r2SCAN run on S₅SeZn₆ (space group #157) finished: atomic volume = 20.1 Å³ per atom
PBEsol run on Cd₃PbSSe₃ (space group #25) finished: atomic volume = 29.5 Å³ per atom
PBEsol run on MoSi₄W (space group #65) finished: atomic volume = 13.3 Å³ per atom
LDA run on barium disulfide (space group #140) finished: atomic volume = 25.9 Å³ per atom; vs measured: BaS2 (C2/c): volume = 29.04 Å³/atom (diffraction)
SCAN+rVV10 run on Ba₄S₃Se (space group #221) finished: atomic volume = 33.6 Å³ per atom
PBEsol run on Cs₂F₂H₄K₃Na (space group #5) finished: atomic volume = 22.8 Å³ per atom
r2SCAN run on Ga₅Mg₂Zn (space group #65) finished: atomic volume = 17.5 Å³ per atom
SevenNet-0 (machine-learned potential) run on Au₂BeGeO₄ (space group #82) finished: atomic volume = 12.6 Å³ per atom
r2SCAN run on CdHgS2 (space group R3m), at 6 GPa finished: atomic volume = 23.7 Å³ per atom
SevenNet-0 (machine-learned potential) run on AlCaGa₃ (space group #107), at 8 GPa finished: atomic volume = 18.4 Å³ per atom
r2SCAN run on AgAlCuPt (space group #47) finished: atomic volume = 14.4 Å³ per atom
PBEsol run on HfRu₃Zr₂ (space group #123) finished: atomic volume = 16.8 Å³ per atom
r2SCAN run on Cu₂Mg₃Se₅ (space group #166) finished: atomic volume = 19.1 Å³ per atom
HISS+SOC run on Ag₂BeSnTe₄ (space group #82) finished: atomic volume = 30.1 Å³ per atom
PBEsol run on BaCdIn₃ (space group #107) finished: atomic volume = 28.4 Å³ per atom
SevenNet-0+D3(BJ) (machine-learned potential) run on F₆NO₂Ru (space group #65) (remark: doubtful: it relaxed to a cell whose proportions differ from the given one's by over 8%) finished: atomic volume = 13.8 Å³ per atom